Within PBEsol+DMFT, Mn2Ir in Fd-3m is found to have a maximum long-time d-shell magnetic moment in the paramagnetic phase of 0.993 Bohr magnetons, a largest instantaneous d-electron local moment of 2.182 Bohr magnetons and a ratio of the quasiparticle effective mass to the band mass of 2.252. fergusonite LaNbO4 in C2/c was studied in DFT-r2SCAN (remark: doubtful), where its hole effective mass (harmonic mean over directions) equals 1.850 m0. Within DFT-HSE06, epsilon-iron monosilicide (biaxial ε$_{∥}$ = -1.5%, (110) plane) is found to have a photon energy at which the absorption coefficient reaches 10 μm⁻¹ of 2.265 eV, a R(589 nm) of 39.73 %, a real part of the complex refractive index at 589 nm of 4.381, an optical extinction coefficient at a wavelength of 589 nm of 0.349, a real part of the complex refractive index at 193 nm of 2.889 and an optical extinction coefficient at a wavelength of 193 nm of 2.176. Within HSE06+D3(BJ), selenium disulfide in P6$_{3}$/mmc (remark: doubtful: it includes the strain energy of another functional's geometry) is found to have an E − E(R$\bar{3}$m) of 328.0 meV/atom. Within DFT-HSE06, CaAg2S2 in P-3m1 is found to have a calculated band gap of 1.87 eV. FeCo3Ni4 in Immm (+1.6% biaxial strain in the (100) plane, other dimensions held) was studied in EAM (force field), where its strain energy per atom equals 6.239 meV/atom and its average of the two in-plane principal stresses (tension taken as positive) equals 5.312 GPa. phosphoryl bromide in Pmn2$_{1}$ was studied in rev-vdW-DF2, where its V/N equals 32.0 Å³ per atom. In experiments on POBr3 (Pnma), the volume is 29.13 Å³/atom (diffraction). Within DFT-r2SCAN, RuScSr2O6 in No. 123 (P4/mmm configuration, 67% heteroatomic pairs) is found to have a V/N of 12.7 Å³ per atom. Within DFT-PBEsol, Y$_{3}$N$_{2}$ in R$\bar{3}$m (remark: doubtful: the cell is unstable against strain in DFT) is found to have an elastic tensor component C$_{11}$ of 210.3 GPa, an elastic tensor component C$_{12}$ of 66.58 GPa, an elastic tensor component C$_{13}$ of 35.23 GPa, an elastic tensor component C$_{33}$ of 180.2 GPa and an elastic tensor component C$_{44}$ of -20.32 GPa. Within DFT-r2SCAN, Ti$_{6}$RhPd in Pm$\bar{3}$ is found to have a mass per unit volume of 6.513 g/cm^3, a mean NN distance of 2.576 Å, a cell length a of 5.021 Å and an average distance from the Ti site to its 14 nearest neighbors of 2.918 Å. Within r²SCAN+D3(BJ), rhombohedral Bi2Se3 in R-3m is found to have a V/N of 29.0 Å³ per atom. In the lab, it shows a volume of 28.38 Å³/atom (diffraction). Within DFT-PBEsol, Hf$_{3}$Pd$_{2}$Al$_{3}$ in P$\bar{6}$2m (ε_[1$\bar{1}$00] = -2%, uniaxial) is found to have a calculated band gap of 0.00 eV. In$_{3}$P$_{2}$Sb in I4/mmm (at 1 GPa) was studied in vdW-DF2, where its electronic density of states near the Fermi level (within about 0.2 eV) equals 0.702 states/eV per atom. RbCuMnTe$_{2}$ in I$\bar{4}$m2 (ε_[001] = +2.4%, uniaxial) was studied in DFT-HSE06, where its calculated band gap equals 1.76 eV. C$_{4}$Cl$_{6}$ in C2/m was studied in DD-RSH-CAM, where its calculated band gap equals 8.50 eV. Within EAM (force field), Ni5Cu in P-6m2 is found to have a bulk modulus K of 147 GPa.